{"compound": "Ca2Mg2AlON3", "space_group": "#156", "method": "HSE06", "theoretical band gap [eV]": 2.3}
{"compound": "ThAsH", "space_group": "#194", "system": "temperature: 300, mass of: As, mass: 30.0", "method": "Boltzmann equation in r²SCAN, with As's mass set to 30", "mean lattice thermal conductivity at 300 K by the Boltzmann equation in r2SCAN, with one element's mass changed [W/(m K)]": 27.25, "lattice thermal conductivity in its best direction at 300 K by the Boltzmann equation in r2SCAN, with one element's mass changed [W/(m K)]": 29.75, "lattice thermal conductivity in its worst direction at 300 K by the Boltzmann equation in r2SCAN, with one element's mass changed [W/(m K)]": 22.25, "ratio of the best direction's lattice thermal conductivity to the worst's at 300 K by the Boltzmann equation in r2SCAN, with one element's mass changed": 1.34, "mean lattice thermal conductivity with one isotope of each element at 300 K by the Boltzmann equation in r2SCAN, with one element's mass changed [W/(m K)]": 27.38, "mean width of the phonons, as a share of their frequency, at 300 K by the Boltzmann equation in r2SCAN, with one element's mass changed [%]": 0.49}
{"compound": "CaCuP3", "space_group": "#19", "method": "r2SCAN", "formation energy [eV per atom]": -0.6}
{"compound": "Y5NbMo2O16", "space_group": "#13", "system": "temperature: 300", "method": "Boltzmann equation in the hybrid HSE06", "mean lattice thermal conductivity at 300 K by the Boltzmann equation in HSE06 [W/(m K)]": 1.95, "lattice thermal conductivity in its worst direction at 300 K by the Boltzmann equation in HSE06 [W/(m K)]": 1.62, "ratio of the best direction's lattice thermal conductivity to the worst's at 300 K by the Boltzmann equation in HSE06": 1.51, "mean width of the phonons, as a share of their frequency, at 300 K by the Boltzmann equation in HSE06 [%]": 3.27, "share of the lattice thermal conductivity that is tunnelling between modes at 300 K by the Boltzmann equation in HSE06 [%]": 37.93}
{"compound": "TiRuIrAl", "space_group": "#216", "method": "r2SCAN", "bulk modulus [GPa]": 246}
{"compound": "MgTa2B6", "space_group": "#166", "method": "r2SCAN", "phonon-limited resistivity at 300 K along the best direction in r2SCAN [μΩ cm]": 9.52, "ratio of the highest to the lowest resistivity by direction in r2SCAN": 1.19, "phonon-limited resistivity at 77 K by Ziman's formula in r2SCAN [μΩ cm]": 0.93, "rise of the phonon-limited resistivity with temperature at 300 K in r2SCAN [% per K]": 0.482, "Drude lifetime of the electrons at 300 K in r2SCAN [fs]": 37.3, "plasma energy in r2SCAN [eV]": 3.51}
{"compound": "TlIn2I3(01-14) surface", "space_group": "#164", "method": "r²SCAN+rVV10", "surface energy [J/m²]": 0.2}
{"compound": "BaLaPd2O4(101) surface", "space_group": "#123", "method": "r2SCAN", "surface energy [J/m²]": 1.0}
{"compound": "IrAl4", "space_group": "#12", "method": "r²SCAN, from the Fermi surface", "mean plasma frequency [eV]": 3.75}
{"compound": "SrLa2Nb2WO12", "space_group": "P21/c", "method": "r2SCAN", "lattice thermal conductivity in its best direction at 600 K by the Boltzmann equation in r2SCAN [W/(m K)]": 1.51}
{"compound": "BiO2", "space_group": "C2/c", "system": "temperature: 300, grain: 50", "method": "Boltzmann equation in r²SCAN+rVV10", "mean lattice thermal conductivity at 300 K by the Boltzmann equation in r2SCAN [W/(m K)]": 4.88, "lattice thermal conductivity in its worst direction at 300 K by the Boltzmann equation in r2SCAN [W/(m K)]": 3.93, "ratio of the best direction's lattice thermal conductivity to the worst's at 300 K by the Boltzmann equation in r2SCAN": 1.63, "mean width of the phonons, as a share of their frequency, at 300 K by the Boltzmann equation in r2SCAN [%]": 2.04, "share of the lattice thermal conductivity that is tunnelling between modes at 300 K by the Boltzmann equation in r2SCAN [%]": 5.62, "mean lattice thermal conductivity in r2SCAN with dispersion forces at 300 K in grains of 50 nm [W/(m K)]": 3}
{"compound": "lithium metavanadate", "space_group": "#161", "method": "an optimally tuned hybrid", "theoretical band gap [eV]": 4.0, "experimental value": "LiVO3 (C2/c): band gap = 3.1 eV (powder, 295 K, diffuse reflectance)"}
{"compound": "KNaAu2O4", "space_group": "#12", "system": "temperature: 300", "method": "HSE06", "lattice thermal conductivity along c at 300 K by the Boltzmann equation in HSE06 [W/(m K)]": 2.58}
{"compound": "Mo2Tc(01-14) surface", "space_group": "#164", "method": "r²SCAN+rVV10", "work function [eV]": 4.3}
{"compound": "AlCrV2O8", "space_group": "#12", "method": "HSE06, on the structure from r²SCAN+U", "electronic permittivity": 4.19}
{"compound": "ZnIrSbSeS", "space_group": "Pca21", "method": "HSE06", "theoretical band gap [eV]": 2.1}
{"compound": "ScTeI", "space_group": "#59", "method": "HSE06", "least vertical distance from the electrons' band to the next, near its edge, in HSE06, up to 5 eV [eV]": 0.00, "limited density-of-states mass of the electrons in HSE06 [mₑ]": 0.79}
{"compound": "LiTiPtGa", "space_group": "#216", "method": "MPB, on r²SCAN with the gap of HSE06", "least pitch of two waveguides at 1550 nm [nm]": 771}
{"compound": "zinc germanium dinitride", "space_group": "#26", "method": "r2SCAN", "density [g/cm³]": 6.06, "energy above competing phases [meV/atom]": 26, "cohesive energy [eV/atom]": 4.02}
{"compound": "Ge9Si", "space_group": "Imm2", "method": "HSE06", "theoretical band gap [eV]": 0.9}
{"compound": "CsSmW2O8", "space_group": "#15", "method": "r²SCAN+rVV10", "bulk modulus [GPa]": 107}
{"compound": "neodymium monotelluride", "space_group": "#225", "method": "r²SCAN+rVV10", "formation energy [eV per atom]": -1.7, "experimental value": "formation enthalpy = -72 kcal/mol, or -1.56 eV/atom (298 K)"}
{"compound": "Ta2ZnAl5(100) surface", "space_group": "#123", "method": "r2SCAN", "surface energy [J/m²]": 2.2}
{"compound": "Rb4O", "space_group": "#13", "method": "optB86b-vdW", "net magnetic moment [μB per atom]": 0.0}